Simulation summary

Compound	Symmetry	Case	experiment	Method	Remark	Result
RhPbP	P4/nmm	(001) slab	-	RPBE	-	carbon adsorption energy calculated with the RPBE functional 3.86 eV; adsorption energy of CH3 calculated with the RPBE functional 1.54 eV; ΔE(*C) − ΔE(*CH3) (GGA-RPBE) 2.33 eV
Mg3PN	Pnma	C_{N} defect	-	the study of a defect (r2SCAN+rVV10, against HSE06's band edges)	-	defect formation energy for a midgap Fermi level, minimized over the allowed atomic chemical potentials 0.96 eV; luminescence peak position 1.16 eV; classical energy barrier to non-radiative capture at the defect 0.67 eV
7 µm of 2H-SiC, doped to 1e16 cm⁻³	-	-	-	VASP (mBJ)	an upper limit	log10 tunneling leakage at breakdown -20 A/cm²
Al30Ga16B2N48 doped with tin and strained to +1%	-	-	-	HSE (32% exact exchange)	-	formation energy relative to the unstrained binary compounds 80 meV per cation
Pd6As2P	P-62m	-	-	r2SCAN	-	net spin moment 0.00 Bohr magnetons per atom
zinc telluride	-	-	volume = 28.08 Å³/atom (diffraction)	r2SCAN+D4	-	cell volume per atom 28.2 Å^3/atom
tetragonal BiOI	P4/nmm	-	-	r2SCAN+rVV10	-	computed difference between the minimum direct gap and the fundamental band gap of the freestanding monolayer 0.42 eV; monolayer ionization potential 6.59 eV; vacuum level difference across the freestanding monolayer 0.00 eV; computed bulk-to-monolayer band-gap widening 0.02 eV; net magnetic moment per unit area of a freestanding monolayer 0 μB per nm²
ScV2Al20	Fd-3m	-	-	r2SCAN	-	net spin moment 0.00 Bohr magnetons per atom
SmCuGa3	I4mm	-	-	r2SCAN	4f moments left out	net spin moment 0.00 Bohr magnetons per atom
PbAs2O6	P-31m	(0001) slab	-	HSE06, with the vacuum from r2SCAN+rVV10	-	ionization potential from the HSE06 hybrid functional 5.72 eV; HSE06 electron affinity of the most stable surface 1.68 eV
ZrOsP	P-62m	-	-	r2SCAN	-	ΔEf -1.01 eV per atom
LiYPd2	Fm-3m	-	-	r2SCAN	-	ΔEf -0.66 eV per atom
Na4MgGe2Se6	C2	neutral Ge vacancy	-	r2SCAN+rVV10	-	total magnetic moment difference (cell with one vacancy minus perfect cell) 0.00 μB
silicon–germanium containing 45% germanium and 10^19.87 boron atoms/cm³, annealed at 625 °C following growth at 900 °C in a hydrogen ambient of 10^0 bar	-	-	-	VASP (PBEsol with hybrid band edges)	an upper limit	log10 of the compensating charge concentration in cm⁻³ 12
Na2CaCl4	Pbam	ion: Na, by: vacancy, directions: 1	-	PBEsol (on a learned potential's structures, which DFT didn't relax again where its forces were small, with any size correction from that potential's own relaxations)	-	Na migration energy Em (vacancy mechanism) 0.17 eV
YBiO2Cl2	P4/nmm	-	-	HSE06	-	computed band gap Eg 3.89 eV